First-principles data

According to PW91, Ba3O9Ti2Zr (space group Pmm2) (at 10 GPa) has a mean electron effective mass of 0.96 electron masses.
At the DFT-PBEsol level, calcium nitride chloride (space group R-3m) (-1% uniaxial strain along [0001]) (remark: without LO-TO splitting) shows a highest zone-center phonon frequency of 430 cm⁻¹.
At the GW (G0W0 from PBE) level, GaN2Sc (space group R-3m) shows a theoretical smallest direct gap of 4.019 eV.
According to DFT-PBEsol, La5Pb3 (space group P63/mcm) has a density of states within about 0.4 eV of the Fermi level of 1.063 states/eV per atom.
At the DFT-PBE level, NbO4W (space group P-421m) shows a volume of 11.7 Å³ per atom.
According to DFT-PBE, zirconium titanate (space group I-4m2) (+1% biaxial strain in the (001) plane) has a theoretical band gap of 2.09 eV. Experimentally, unstrained ZrTiO4 (alloy, Pbcn) has a band gap of 3.65 eV (diffuse reflectance at room temperature).
At the PET-MAD-S 1.6+D3(BJ) (machine-learned potential) level, BiLi2S4Y (space group C2/m) shows a formation energy of -1.59 eV per atom.
At the DFT-r2SCAN level, NbS4Sn (space group P2/m) shows a density of states within about 0.2 eV of the Fermi level of 0.432 states/eV per atom.
According to DFT-PBE, a sheet of WMo3O12 (-2% biaxial strain in its plane) has a theoretical band gap of 1.37 eV.
According to DFT-PBEsol, ZrCo6Ge6 (space group P6/mmm) (+3% biaxial strain in the (0001) plane, other dimensions held) has a theoretical band gap of 0.00 eV.
According to DFT (LDA), GeSi4C (space group Imm2) has a longest distance from Ge to its first shell of neighbours of 2.323 Å.
According to DFT-PBE, CdSeTeZn (space group P3m1) (remark: without LO-TO splitting) has a highest zone-center phonon frequency of 183 cm⁻¹.
At the DFT-PBEsol level, ScCuOTe (space group Pmm2) (+2% biaxial strain in the (001) plane) shows a lowest optical phonon at the zone centre (negative if imaginary) of 62.83 cm⁻¹.
According to DFT-PBE, In2Ni3Sb2 (space group Cm) (+1.5% biaxial strain in the (010) plane) has a lattice constant a of 12.58 Å, a lattice constant b of 4.008 Å, a lattice constant c of 5.371 Å, a density of 8.239 g/cm³, a mean distance to the nearest neighbour of 2.603 Å and a shortest distance from Ni to its first shell of neighbours of 2.531 Å.
According to DFT-PBEsol, CuSSeV (space group Pmm2) has a volume of 19.5 Å³ per atom.
According to DFT-PBEsol, FeSiY (space group P4/nmm) has a formation energy of -0.72 eV per atom.
According to DFT-PBEsol, PtNiGe2 (space group Pmc21) has a lattice constant a of 3.561 Å, a lattice constant b of 5.972 Å, a lattice constant c of 5.508 Å, a density of 11.31 g/cm³, a mean distance to the nearest neighbour of 2.395 Å and a shortest distance from Ge to its first shell of neighbours of 2.377 Å.
At the DFT-PBE level, Ba3O9SnTi2 (space group Cmmm) (at 5 GPa) shows a volume of 13.2 Å³ per atom.
At the DFT-PBEsol level, Ba2CeO6Ti (space group P4/mmm) shows a density of 6.248 g/cm³, a mean distance to the nearest neighbour of 2.205 Å, a lattice constant a of 5.916 Å, a lattice constant c of 4.242 Å and a mean distance from the Ti site to its 6 nearest neighbours of 2.010 Å.
At the HSE06@PBE level, Ge2O8SiSn (space group C2) (+3% biaxial strain in the (100) plane, other dimensions held) shows a theoretical smallest direct gap of 4.762 eV.
According to DFT-PBE, GeO6Si2 (space group C222) (+1.5% biaxial strain in the (001) plane) has a lattice constant a of 5.240 Å, a lattice constant b of 9.233 Å, a lattice constant c of 5.587 Å, a density of 2.763 g/cm³, a mean distance to the nearest neighbour of 1.640 Å and a shortest distance from Ge to its first shell of neighbours of 1.748 Å.
According to HSEsol, AlFeLa2O6 (space group P4/mmm) (remark: doubtful) has a largest spin moment on one atom of 1.715 μB.
At the DFT-PBE level, Pb4S2SeTe (space group Pm) shows a hole mass (harmonic mean over directions) of 0.209 m_e.
At the DFT-PBEsol level, MnZn3 (space group P4/mmm) (+0.8% biaxial strain in the (001) plane) shows a volume of 13.1 Å³ per atom. Experiment gives unstrained MnZn3 (Pm-3m) a volume of 14.38 Å³/atom (diffraction).